Simulation summary

NaAg3Li4S4 (space group P-43m, #215), Pb on the Li site (PbLi) (site 1 of 2), 12.5% Pb doping; PBEsol (remark: doubtful); total spin magnetic moment of the cell: 0.003 μB; highest spin magnetic moment among all atomic sites: 0.000 μB
SbAs (space group C2/m, #12); PBE; V/N: 27 Å3/atom [lab value: SbAs (R-3m): volume = 25.35 Å³/atom (diffraction)]
ReRu (space group P-3m1, #164), (10-10) facet, thickness t = 9.5 Å; PBE; electronic density of states near the Fermi level (within about 0.2 eV): 0.899 states/eV per atom
In4GaAs2Sb3 (space group Cm, #8); SevenNet-0+D3(BJ) (machine-learned potential); formation energy per atom: -0.1 eV atom⁻¹
GaAl2N3 (space group Cm, #8), Zn on the Ga site (ZnGa) (site 2 of 2), 1 in every 6 substituted; PBE (remark: doubtful: the moment doesn't fit the electron count, so bands are partly filled on this k-mesh); total spin magnetic moment of the cell: 0.870 μB; highest spin magnetic moment among all atomic sites: 0.118 μB
BiSi2TaO8 (space group I-4m2, #119), (100) facet, thickness t = 10.3 Å; PBE; VBM depth below vacuum: 6.6 eV
Pb2Si4C3Ge3 (space group Cm); PBEsol; V/N: 18 Å3/atom
NaLiTaNbS6 (space group R3, #146); PET-OMat-S (machine-learned potential); ω_max(Γ) of the simulation cell: 445.2 cm-1
zinc-blende AlN, (110) facet, thickness t = 10.9 Å; LDA; VBM depth below vacuum: 5.9 eV [lab value: AlN (P63mc): ionisation energy = 9.5 eV (air-exposed epitaxial film, unchanged after sputter and anneal, synchrotron ARUPS)]
Bi2AsSbSe3Te3, sheet; PBEsol (remark: doubtful); VBM depth below vacuum: 5.6 eV
CuZn3 (space group P6_3/mmc, #194), (0001) facet, thickness t = 4.3 Å; PBE; surface energy γ: 0.8 J/m2
MgZnF4 (space group Cmmm), (100) surface, 6.5 Å film; LDA; mean nearest-neighbor separation: 1.922 Å; film thickness t from the outermost nuclear positions: 6.019 Å; shortest interatomic distance: 1.869 Å
Si4CGe3 (space group Amm2, #38), Sb on the Si site (SbSi) (next to 2 C), 1 in every 16 substituted; GFN1-xTB (tight binding); electronic density of states near the Fermi level (within about 0.4 eV): 0.183 states/eV per atom
Heusler Ni2MnSn, (110) facet, thickness t = 6.3 Å; PBEsol; vacuum work function: 4.6 eV
Ag (space group Fm-3m), Au substituting for Ag, 1 in 27; SCAN (remark: doubtful: it includes the strain energy of another functional's geometry); substitution energy: -0.3 eV
WN (space group P6_3/mmc, #194), (10-10) facet, thickness t = 4.9 Å; PBEsol; vacuum work function: 4.9 eV [lab value: WN (phase not stated): work function = 5 eV (capacitor top electrode material)]
InGaSb2 (space group Cm, #8); MACE-MPA-0 (machine-learned potential); V/N: 26 Å3/atom
La2Pt3AuSi4 (space group C2, #5), Al on the Si site (AlSi) (site 1 of 2), 1 in every 12 substituted; PBE (remark: doubtful: it includes the strain energy of another functional's geometry); substitution energy: -0.4 eV
orthorhombic MgSiN2 (space group Pna21), (010) surface, 16.2 Å film; LDA (remark: doubtful: it includes the strain energy of another functional's geometry); surface energy γ: 2.3 J/m2
HfNbCN (space group R3m, #160), Ti on the Hf site (TiHf), 1 in every 7 substituted; LDA; electronic density of states near the Fermi level (within about 0.4 eV): 0.311 states/eV per atom
MgLiBi (space group F-43m), (110) surface, 9.2 Å film; PBE+D3(BJ) (remark: doubtful: the cells may differ in a second way, such as a distortion that only some of them made, so their differences needn't come from the stated change); calculated band-gap energy: 0.8 eV [lab value: bulk MgLiBi (antifluorite type, F-43m): band gap = 0.4 eV]
SbAsS3 (space group Pmn2_1, #31); PET-MAD-S 1.6+D3(BJ) (machine-learned potential); formation energy per atom: -0.3 eV atom⁻¹
NbW2CrP2 (space group P4mm, #99); r2SCAN; electronic density of states near the Fermi level (within about 0.4 eV): 0.468 states/eV per atom
GaBAs2 (space group P-4m2, #115); PBE; ρ: 5.176 g/cm3; mean nearest-neighbor separation: 2.236 Å; average distance from B to its 4 nearest neighbors: 2.175 Å; average distance from Ga to its 4 nearest neighbors: 2.418 Å
Fe2Si (space group I4/mmm, #139), (001) facet, thickness t = 13.2 Å; LDA; magnetization M: 0.9 Bohr magnetons per atom
AlGa3C2O2 (space group Pm); r²SCAN+D3(BJ); electronic density of states near the Fermi level (within about 0.4 eV): 0.094 states/eV per atom
ZrTiC2 (space group R-3m), (11-20) surface, 9.6 Å film; PBEsol; surface energy γ: 3.6 J/m2
Bi4O4Cl3Br (space group Amm2), sheet, 1 layer; HSE06; calculated band-gap energy: 3.6 eV
Cd2Sn2SSe3 (space group R3m, #160), neutral Cd vacancy (VCd) (next to 3 S and 3 Se), 32-atom cell, μi = μi(pure element); PBE (remark: doubtful: it includes the strain energy of another functional's geometry); defect formation enthalpy ΔHf: 0.3 eV
fluorite-type SrCl2 (space group Fm-3m, #225), S on the Cl site (SCl), 1 in every 16 substituted; MACE-MPA-0+D3(BJ) (machine-learned potential); substitution energy: 3.2 eV
thortveitite-type In2Ge2O7 (space group C2/m), (110) surface, 10.6 Å film; HSE06@PBE (remark: doubtful: the step to a band edge, which was taken from another method's bands, may not hold here); VBM depth below vacuum: 8.8 eV
Hf2ZrTiN4 (space group C2/m), (010) surface, 4.7 Å film; r2SCAN; surface energy γ: 3.0 J/m2